Simulation summary

[DFT (LDA)] FeAlSr6O2 (Fm-3m, No. 225): density of states within about 0.2 eV of the Fermi level = 1.247 states/eV per atom, spin polarisation near the Fermi level = -53.76 %, largest spin moment on one atom = 2.786 μB
[r²SCAN+SOC] ZnCu3Sc2 (P-3m1, No. 164): volume = 15 Å³/atom
[DFT-PBEsol] Au2SiBi2 (P21/m, No. 11): density = 11.55 g/cm³, mean distance to the nearest neighbour = 2.599 Å, lattice constant a = 5.753 Å, lattice constant b = 3.885 Å, lattice constant c = 10.84 Å, β of the conventional cell = 94.67 °
[r²SCAN+rVV10] ordered Ta0.5Nb0.5Mn (P4/mmm, No. 123): calculated band gap = 0.0 eV
[DFT-PBEsol] Ga2Al5As5P2 (R3m): elastic constant C13 = 38.61 GPa, elastic constant C33 = 149.8 GPa, elastic constant C44 = 37.11 GPa, Poisson's ratio (Hill average) = 0.262, Vickers hardness (empirical estimate) = 6.391 GPa, longitudinal speed of sound in a polycrystal = 5.863 km/s
[optPBE-vdW] Mo2WNbSi8 (Pmmm, No. 47): volume = 14 Å³/atom
[DFT-PBEsol] Pd5YSb (P4/mmm, No. 123): bulk modulus = 145 GPa
[DFT-HSE06] TiAg2BeS4 (I-42m, No. 121), under uniaxial strain of -2% in the [100] direction (remark: without LO-TO splitting): highest zone-center phonon frequency = 492 cm-1
[DFT-PBEsol] InSc2Y3N6 (C2/m, No. 12), under uniaxial strain of +2.4% in the [010] direction (remark: doubtful): mean electronic relative permittivity = 10.37, long-wavelength refractive index (mean over directions) = 3.220
[PET-OMat-S (machine-learned potential)] AgSbS (Pnma, No. 62): lowest optical phonon at the zone centre (negative if imaginary) = 16.77 cm⁻¹
[PET-MAD-S 1.6 (machine-learned potential)] half-Heusler SnPdZr, biaxially strained by +1% in the (111) plane: energy relative to the unstrained cell = 3.038 meV/atom, mean in-plane stress, positive in tension = 2.218 GPa
[DFT-PBEsol] Cd2SnO4 (Pbam) (remark: without LO-TO splitting): highest zone-center phonon frequency = 587 cm-1
[PET-MAD-S 1.6 (machine-learned potential)] L12 InAg3, strained +3.6% in shear between [110] and [001]: energy relative to the unstrained cell = 2.260 meV/atom, shear stress = 1.107 GPa
[DFT-r2SCAN] Zn4Au4Y2CaSr (C2/m, No. 12) (remark: doubtful: the average over energy may be far from the value at the Fermi level itself, and can even change the other way): density of states within about 0.4 eV of the Fermi level = 0.582 states/eV per atom
[PET-OMat-S (machine-learned potential)] Ga5FeHf (P4/mmm, No. 123): lowest optical phonon at the zone centre (negative if imaginary) = 93.59 cm⁻¹
[DFT-r2SCAN] In2Pt (Fm-3m, No. 225): volume = 22 Å³/atom; vs experiment: volume = 21.37 Å³/atom (diffraction)